DFT results

PET-OMat-S (machine-learned potential) gives orthorhombic ScCoH3 (No. 63) a lowest Γ-point phonon frequency excluding acoustic modes (imaginary reported as negative) of 164.5 cm⁻¹.

DFT (r2SCAN) gives tetragonal TiSiSb(100) surface (No. 129) (film 5.4 angstroms in thickness) a work function φ of 4.4 eV.

DFT (LDA) predicts that monoclinic Ti2NiAs(100) surface (No. 11) (film 9.3 angstroms in thickness) (remark: doubtful: it includes the strain energy of another functional's geometry) has a surface energy σ of 2.0 J m-2.

DFT (LDA) gives orthorhombic VMoN2 (No. 25) a near-Fermi-level density of states (DOS, window half-width ≈ 0.4 eV) of 0.460 states/eV per atom.

HSE06@PBE gives monoclinic KO3I(010) surface (No. 11) (film 9.6 angstroms in thickness) an EA of 2.7 eV.

DFT (r2SCAN) predicts that Mo substituting for Sn in LiNbO3-type ZnSnO3 (R3c) (1 in 8) has a cell spin magnetic moment of 2.001 μB.

HISS+SOC gives the (010) surface of Te (P212121) (8.5 Å film) an EA of 4.2 eV. In the lab, Te (P3121) shows an electron affinity of 4.6 eV.

DFT-PBEsol predicts that hexagonal Zr4C2AsSe (No. 187) has a near-Fermi-level density of states (DOS, window half-width ≈ 0.4 eV) of 0.401 states/eV per atom.

DFT (LDA) gives tetragonal ZrTaSi (No. 139) (remark: doubtful: it includes the strain energy of another functional's geometry) a formation enthalpy of -0.7 eV per atom.

DFT (r2SCAN) gives a substitutional Hf impurity at the Zn site in cubic ZnTe (6.25% Hf-doped) a cell spin magnetic moment of 2 μB and a largest local spin magnetic moment μ_spin of 1.013 μB.

PBEsol+DMFT predicts that Mn5Ge (Cmmm) has a maximum PM-phase persistent d-shell moment of 2.645 μB and a max. d-shell μ_inst of 3.015 μB.

HSEsol gives orthorhombic Ir6Zn5Ge(010) surface (No. 65) (film 12.7 angstroms in thickness) a work function φ of 5.0 eV.

DFT (r2SCAN) predicts that hexagonal Y8IrSi15 (No. 187) has a cell parameter a of 8.110 Å and a length of lattice vector c of 8.041 Å.

DFT (r2SCAN) gives orthorhombic K2AgAuZrTe4 (No. 21) a CBM effective mass of 0.62 m_0.

MS-B86bl predicts that monoclinic Au2Cu8Ge(100) surface (No. 12) (film 12.6 angstroms in thickness) has a work function φ of 4.7 eV.

DFT (r2SCAN) predicts that a substitutional Al impurity at the Cd site (next to 4 Se) in trigonal Cd3Se2Te (No. 157) (1/18 substitution) (remark: doubtful) has an energy of substitution of 0.6 eV.

r2SCAN+SOC gives monoclinic Sr2Pd2Bi3 (No. 12) a calculated electronic band gap of 0.0 eV.

HSE12 gives tetragonal Y4Ni6TlInGe8 (No. 121) a near-Fermi-level density of states (DOS, window half-width ≈ 0.4 eV) of 0.269 states/eV per atom and a ΔE_mix vs. P-4m2 Y2Ni3TlGe4 and P-4m2 Y2Ni3InGe4 of 0.321 meV per atom.

DFT (r2SCAN) predicts that HfPt2Pb (P4/mmm) has an average volume per atom of 19 A^3/atom.

r2SCAN+rVV10 gives a substitutional Cu impurity at the Pd site (site 1 of 7) in orthorhombic Mo3Pd13 (No. 38) (1/26 substitution) a near-Fermi-level density of states (DOS, window half-width ≈ 0.4 eV) of 0.818 states/eV per atom.

AM05 predicts that Ni substituting for Hf (4-fold site) in Hf3Si2 (P4/mbm) (1 in 18) has a near-Fermi-level density of states (DOS, window half-width ≈ 0.4 eV) of 0.658 states/eV per atom.

hybrid DFT (HSE06) gives tetragonal FeGe2(100) surface (No. 140) (film 8.7 angstroms in thickness) a calculated electronic band gap of 0.0 eV. Experimentally, bulk FeGe2 (I4/mcm) has a band gap of 0 eV (metallic, no gap).

MACE-MPA-0 (machine-learned potential) gives monoclinic Zr5Se3S (No. 8) an average volume per atom of 22 A^3/atom.

hybrid DFT (HSE06) predicts that a neutral Co-on-Pd antisite (next to 4 Fe, 6 Ni and 2 Pd) in Fe3CoPd2Ni6 (Pm) (24-atom cell) has a largest local spin magnetic moment μ_spin of 3.506 μB.